hybrid DFT (HSE06) gives orthorhombic Cu4Cd2HfSnS8 (#38) (uniaxial [100] strain of -1.6%) an atomic volume of 21.4 Å3/atom.
HSE06@PBE predicts that BaSrZr2O6 (Amm2) (+1% biaxial strain in the (100) plane) has a computed band gap of 5.16 eV.
LAK predicts that tetragonal Ta2TiWCo8 (#115) has a near-Fermi-level density of states (DOS, window half-width ≈ 0.4 eV) of 0.965 states/eV per atom, an electron spin polarization in an energy window around E_F of -14.06 % and a largest single-site spin moment (m_max) of 1.818 Bohr magnetons.
r²SCAN+D3(BJ) predicts that trigonal ZrP2O6H2 (#164) (-1.6% (0001) biaxial strain) has an orientationally averaged effective hole mass (harmonic average) of 1.809 m₀, a ΔE vs. the undeformed cell of 4.666 meV per atom and an average in-plane normal stress (+ tensile, − compressive) of -3.517 GPa.
PET-OMat-S (machine-learned potential) gives Ru2Co2Ag (I4mm) a C44 of 97.99 GPa, a Poisson's ratio ν_H in the Hill approximation of 0.288, a v_L (polycrystal) of 5.149 km/s, a S-wave velocity of the polycrystalline material of 2.809 km/s and a Debye temperature from elastic wave velocities of 393.5 K.
In experiments on WSnO4 (Pnna), the band gap is 1.7 eV (α (orthorhombic), indirect, approximate). vdW-DF-C09 predicts that WSnO4 (Pnna) has a computed band gap of 1.44 eV.
MACE-MPA-0 (machine-learned potential) gives Pb4CdS3Se2 (I4/mmm) a lowest optical-branch frequency at the BZ center (negative for an imaginary mode) of -84.45 1/cm.
v2-sregTM gives hexagonal Cr4SiC2P (#187) (constrained to the Nb4SiC2P lattice) a near-Fermi-level density of states (DOS, window half-width ≈ 0.2 eV) of 0.554 states/eV per atom, an electron spin polarization in an energy window around E_F of 34.90 % and a largest single-site spin moment (m_max) of 2.699 Bohr magnetons.
hybrid DFT (HSE06) gives scheelite-type potassium tetraoxotechnetate(VII) (+0.8% (001) biaxial strain) a computed smallest direct gap of 4.795 eV.
hybrid DFT (HSE06) gives tetragonal FeRuPt4Ni4 (#99) (-0.75% (110) biaxial strain) a computed band gap of 0.00 eV.
DFT (LDA) gives tetragonal Pr2ZrO2 (#139) an electron spin polarization in an energy window around E_F of 59.20 % and a largest single-site spin moment (m_max) of 1.813 Bohr magnetons.
GLLB-SC gives orthorhombic SiTe (silicon monotelluride) (#36) (uniaxial [001] strain of +0.75%) an electron effective mass m* of 0.24 m₀.
DFT (PBEsol) gives orthorhombic La2HfSn2 (#71) a B_0 of 69 GPa.
DFT (PBEsol) gives β-WB (Cmcm) a near-Fermi-level density of states (DOS, window half-width ≈ 0.2 eV) of 0.401 states/eV per atom and an average electron speed at the Fermi level of 6.564 10⁵ m/s.
rVV10 gives hexagonal FeCo3 (#187) a magnetization M of 1.76 Bohr magnetons per atom.
rSCAN predicts that cubic ordered Ba0.5Sr0.5Ta0.5Nb0.5O3 (#216) (remark: doubtful: it includes the strain energy of another functional's geometry) has an enthalpy of formation of -3.17 eV/atom.
r²SCAN+D3(BJ) predicts that monoclinic VWNbS6 (#8) (remark: doubtful: it includes the strain energy of another functional's geometry) has an enthalpy of formation of -1.10 eV/atom.
WC gives rhombohedral MgGeN2 (magnesium germanium nitride) (#166) (uniaxial [1-100] strain of +1%) a ΔE vs. the undeformed cell of 1.192 meV per atom and a uniaxial stress σ (positive in tension) of 3.863 GPa.
evGW@r²SCAN predicts that rhombohedral KNCO (#160) has a computed band gap of 8.67 eV.
PBEsol+D3(BJ) predicts that monoclinic Ga4Al2P3As3 (#6) has an orientationally averaged effective hole mass (harmonic average) of 0.188 m₀.
DFT (r2SCAN) predicts that monoclinic Ca3LaRh4Sn8 (#8) (1 GPa) has a near-Fermi-level density of states (DOS, window half-width ≈ 0.4 eV) of 0.378 states/eV per atom.
hybrid DFT (HSE06) predicts that LaLiIn5 (P4/mmm) has an enthalpy of formation of -0.41 eV/atom.
DFT (LDA) gives cubic CoNb (#221) a computed band gap of 0.00 eV.
In experiments on WSe2 (1H monolayer, P63/mmc), the hole mass is 0.4 m_e (monolayer, doped, scanning SET compressibility). AK13 predicts that hexagonal WSe2 (tungsten(IV) selenide) (#187) (8 GPa) has an orientationally averaged effective hole mass (harmonic average) of 1.095 m₀.